DFT results

| Formula | Symmetry | Case | measured | Theory | Remark | Result |
|---|---|---|---|---|---|---|
| GaAl2PAs2 | Immm | - | - | DFT-HSE06 | - | lowest optical phonon at the zone centre (negative if imaginary) 67.72 cm⁻¹ |
| Ti2InN | R3m | - | - | PBEsol+DMFT | - | largest lasting moment of a d shell in the paramagnet 0.130 μB; largest instantaneous moment of a d shell 1.564 μB; mass enhancement of the quasiparticles 1.199 |
| Pd5In2Cu | I4/mmm | - | - | DFT-PBEsol | - | volume 15.3 Å³/atom |
| BaSrS2O8 | R-3 | at 15 GPa | - | DFT-r2SCAN | without LO-TO splitting | highest zone-center phonon 1194 cm-1 |
| ZrSiC2 | P3m1 | - | - | DFT-PBEsol | without LO-TO splitting | highest zone-center phonon 766 cm-1 |
| KMg2Cd2P3 | R-3m | - | - | DFT-PBEsol | - | elastic Debye temperature 323.6 K |
| In2SbAs | P3m1 | - | - | GAM | - | volume 34.8 Å³/atom |
| Zr2CuAs4 | P-4m2 | - | - | DFT (LDA) | doubtful: it includes the strain energy of another functional's geometry | formation energy -0.76 eV/atom |
| MgLaCu2 | Fm-3m | +2.4% biaxial strain in the (111) plane | - | PET-OMAD-S (machine-learned potential) | without LO-TO splitting | highest zone-center phonon 223 cm-1 |
| Hg7Se5Te2 | R3m | - | - | PET-OMat-S+D3(BJ) (machine-learned potential) | - | volume 31.1 Å³/atom |
| MgAs2 | P2_1/m | - | - | DFT-r2SCAN | - | formation energy -0.20 eV/atom |
| Zn4SeS2Te | I-4 | +2% biaxial strain in the (100) plane, other dimensions held | - | DFT-PBEsol | - | lowest optical phonon at the zone centre (negative if imaginary) 72.42 cm⁻¹; mean electronic relative permittivity 7.335; long-wavelength refractive index (mean over directions) 2.708 |
| CsErS2 | R-3m | +2.4% biaxial strain in the (0001) plane | unstrained CsErS2 (R-3m): a = 4.039, c = 24.017 Å | DFT-PBEsol | - | lattice constant a 4.136 Å; lattice constant c 23.20 Å; density 5.281 g/cm³; mean distance to the nearest neighbour 2.929 Å; shortest distance from Cs to its first shell of neighbours 3.454 Å; longest distance from Cs to its first shell of neighbours 3.454 Å |
| RbKSe5 | Cm | - | - | DFT-r2SCAN | - | lowest optical phonon at the zone centre (negative if imaginary) 47.50 cm⁻¹; mean electronic relative permittivity 7.636; long-wavelength refractive index (mean over directions) 2.763 |
| wolframite-type magnesium tungsten oxide | P2/c | - | highest zone-centre phonon = 916.8 cm⁻¹ (wolframite, highest Raman-active mode (Ag); infrared modes not listed, Raman spectroscopy) | DFT-r2SCAN | without LO-TO splitting | highest zone-center phonon 921 cm-1 |
| BaBSe3 | P1 | - | - | DFT-HSE06 | - | calculated smallest direct gap 2.132 eV |